First-principles data

## TlY₂CuS₄ (Cmcm, No. 63)
PBEsol results
formation enthalpy: -1.51 eV per atom

## GdAuAgIn4 (Pnma)
PBE+U results
formation enthalpy: -0.30 eV per atom

## MgCo₃O₄ (Pm, No. 6)
PBEsol results
formation enthalpy: -1.14 eV per atom

## BiScTa₂Se₈ (P2, No. 3)
PBE+D3(BJ) results
formation enthalpy: -0.80 eV per atom

## TlI-type SnS
PBEsol results
formation enthalpy: -0.50 eV per atom
observed: SnS (Pnma): formation enthalpy -100 kJ/mol (298 K)

## YPdSn (F-43m, No. 216)
r2SCAN results
formation enthalpy: -0.94 eV per atom

## NaAgCl₂ (P4/mmm, No. 123)
WC results
remark: doubtful: it includes the strain energy of another functional's geometry
formation enthalpy: -1.12 eV per atom

## RbVMnO₆ (Imma, No. 74)
r2SCAN results
remark: doubtful: it includes the strain energy of another functional's geometry
formation enthalpy: -1.79 eV per atom

## ScCu₂GaO₄ (P-3m1, No. 164)
r2SCAN results
remark: doubtful: it includes the strain energy of another functional's geometry
formation enthalpy: -2.04 eV per atom

## Na₂TaNbO₆ (R3, No. 146)
PBE results
formation enthalpy: -2.57 eV per atom

## Mo₂CB (R-3m, No. 166)
r2SCAN results
formation enthalpy: -0.05 eV per atom

## GeSnO4 (P21/c)
r2SCAN results
formation enthalpy: -1.81 eV per atom

## Al₇P₃As₂Sb₂ (R3m, No. 160)
PBEsol results
formation enthalpy: -0.34 eV per atom

## ReMoWO₉ (P3m1, No. 156)
r2SCAN results
formation enthalpy: -1.99 eV per atom

## W2SSe3, sheet
LDA results
formation enthalpy: -0.66 eV per atom

## CoNiSi₂ (Pmn2₁, No. 31)
BLYP results
formation enthalpy: -0.33 eV per atom

## Sr₂PtWO₆ (I4/m, No. 87)
SCAN results
remark: doubtful: it includes the strain energy of another functional's geometry
formation enthalpy: -2.38 eV per atom

## CoPdGeSi (Pmm2, No. 25)
PET-OMat-S (machine-learned potential) results
formation enthalpy: -0.29 eV per atom

## Al₃BN₂As₂ (Pmm2, No. 25)
SevenNet-0 (machine-learned potential) results
remark: doubtful: it relaxed to a cell whose proportions differ from the given one's by over 8%
formation enthalpy: -0.43 eV per atom

## Pd₂Si₃ (P-3m1, No. 164)
PBE results
formation enthalpy: -0.15 eV per atom

## BiTaSe₄ (I4₁/a, No. 88)
PET-MAD-S 1.6 (machine-learned potential) results
formation enthalpy: -0.45 eV per atom

## Hf₅P₅O₂ (C2/m, No. 12)
r2SCAN results
remark: doubtful: it includes the strain energy of another functional's geometry
formation enthalpy: -1.69 eV per atom

## GaAl2 (I4/mmm)
PET-OMAD-S (machine-learned potential) results
formation enthalpy: 0.02 eV per atom

## CuSbSe₂ (P3m1, No. 156)
LDA results
formation enthalpy: 0.01 eV per atom
observed: CuSbSe2 (Pnma): formation enthalpy -98.49 kJ/mol (powder, 298 K, EMF)

## Ga₂AlP₃ (P3m1, No. 156)
PBE results
formation enthalpy: -0.50 eV per atom

## ordered TiSi₀.₆₂₅Ge₀.₃₇₅ (P2/m, No. 10)
PBEsol results
formation enthalpy: -0.58 eV per atom

## Ag₂CuSn (P-6m2, No. 187)
PET-MAD-S 1.6 (machine-learned potential) results
formation enthalpy: 0.24 eV per atom

## RbKAl₂F₈ (Cmmm, No. 65)
PBEsol results
formation enthalpy: -3.34 eV per atom

## LiSc (P4/mmm, No. 123)
PBEsol results
formation enthalpy: 0.13 eV per atom

## La₂RuScO₆ (I4/m, No. 87)
PBE results
remark: doubtful: it includes the strain energy of another functional's geometry
formation enthalpy: -2.72 eV per atom

## AuSbZr2O6 (P4/mmm)
MACE-MPA-0 (machine-learned potential) results
formation enthalpy: -2.08 eV per atom

## NbTi₂Si₆ (C222, No. 21)
PBE results
formation enthalpy: -0.56 eV per atom